Calculated properties

According to r2SCAN+rVV10, hexagonal BaGa(BO3)F2 (P6_3/m, hexagonal) has a V/N of 12.2 Å³/atom. As measured, it has a volume of 12.54 Å³/atom (diffraction).
At the r2SCAN+rVV10 level, a neutral S vacancy in Tl3InS2 (C2/m) shows a change in total cell magnetization due to one vacancy of 0.00 Bohr magnetons.
At the r2SCAN level, hexagonal TiWNi6 (P-6m2, hexagonal) shows a net spin moment of 0.00 μB per atom.
According to r2SCANh, beta-VTeO4 has a calculated smallest direct gap of 2.99 eV, a crystallographic density D_x of 4.98 g/cm3 and an E_compound − E_competing phases of 5 meV atom⁻¹.
According to GW (G₀W₀@r2SCAN), Zn2Te3O8 (C2/c) (start: r²SCAN) has a calculated E_g of 5.48 eV. Measurements on Zn2Te3O8 (C2/c) find a band gap of 3.75 eV (single crystal, optical absorption).
According to r2SCAN, a (101) slab of tetragonal MgBeSn2P4 (I-4, tetragonal) (remark: may be polar) has a specific surface energy of 1.03 J m⁻².
According to rev-vdW-DF2, trigonal HfTeS (P3m1, trigonal) has a net spin moment of 0.00 μB per atom.
According to r2SCAN+rVV10, monoclinic Cs3PbSb3 (Cm, monoclinic) has a B_0 of 19 GPa.
According to r2SCAN0, triclinic Sr16SbSi7O32 (P1, triclinic) (remark: the magnetic order is undecided) has a net spin moment of 0.02 μB per atom.
According to r2SCAN, triclinic erbium(III) selenite (Er2(SeO3)3) (P-1, triclinic) has a B_0 of 50 GPa.
At the DD-RSH-CAM with spin-orbit coupling level, InSbS4 (P2/m) shows a calculated DD-RSH-CAM minimum direct gap minus fundamental gap of 0.35 eV.
According to PET-MAD, a (001) slab of orthorhombic tricopper germanide has a MLIP molecular adsorption energy of H2O (MLIP-relaxed structures) of -0.34 eV.
At the the study of doping limits (r2SCAN, against HSE06's band edges) level, cubic Ba2AuBi (Fm-3m, cubic) shows an E_F − E_V at the p-type doping limit of 0.36 eV.
According to r2SCAN, a (01-12) slab of trigonal ZrTa2C3 (P-3m1, trigonal) has a work function of 3.36 eV.
At the r2SCAN level, triclinic Hg15Cd16OsO16Se16 (P1, triclinic) shows a shear modulus G of 13 GPa and a Young's modulus of 36 GPa.
According to PBEsol, orthorhombic Sr3Hg3Sn2 (Cmcm, orthorhombic) (compare: mixture) has a V_0 (PBEsol) of 29.12 Å³/atom and an E_f (PBEsol) of -0.614 eV/atom.